At the rev-vdW-DF2 level, hexagonal NbWTe₄ [P-6m2] shows an a of 3.601 Å, a lattice parameter c of 13.89 Å, a calculated density of 8.381 g/cm3 and an avg. NN distance rNN of 2.770 Å. At the DFT-PBE level, C15 Au₂Pb shows an average volume per atom of 22.3 Å³/atom. In experiments on it, the volume is 20.75 Å³/atom (diffraction). At the DFT-PBEsol level, AgNbO3 [C2/m] shows a calculated Eg (direct) of 1.299 eV. Measurements on AgNbO3 (Pbcm) find a band gap of 2.8 eV (polycrystal, UV-vis absorption). At the DFT (LDA) level, tetragonal MgCdSn₂O₄ [P4mm] shows an average volume per atom of 16.5 Å³/atom. At the SevenNet-l3i5 (machine-learned potential) level, monoclinic Nb₂WCN₂ [Cm] shows a maximum phonon frequency at Γ (simulation cell) of 625.0 cm^-1 and a total-energy difference E − E(ordered Amm2) of -4.514 meV atom⁻¹. According to MS2, cubic TiSiO₄ [F-43m] has an average volume per atom of 20.8 Å³/atom. According to DFT-PBE, tetragonal HfTiO₄ [I-4m2] has an E_f of -3.30 eV atom⁻¹. In experiments on HfTiO4 (orthorhombic alpha-PbO2 type, disordered, Pbcn), the formation enthalpy is -2034 kJ/mol (powder, 298 K, oxide-melt solution calorimetry with tabulated oxide enthalpies). According to PET-OMat-S+D3(BJ) (machine-learned potential), cubic Ba₂SnTiO₆ [Fm-3m] (-1% biaxial strain in the (001) plane) has an average volume per atom of 13.5 Å³/atom. According to DFT-HSE06, orthorhombic Hf₂SnGeO₈ [Immm] has a calculated Eg (direct) of 3.461 eV. According to GW (G0W0 from PBE), wurtzite AlN [P6₃mc] (+0.8% biaxial strain in the (10-10) plane) has a calculated energy gap of 6.02 eV. Experimentally, unstrained AlN (wurtzite, P63mc) has a band gap of 6.2 eV (298 K). At the PBE+SOC level, orthorhombic Ti₂SiGe [Pmmm] shows a density of states N(E) averaged over approximately EF ± 0.2 eV of 0.608 states/eV per atom. According to GW (G0W0 from PBE), ScAlN2 [R-3m] has a calculated energy gap of 2.01 eV.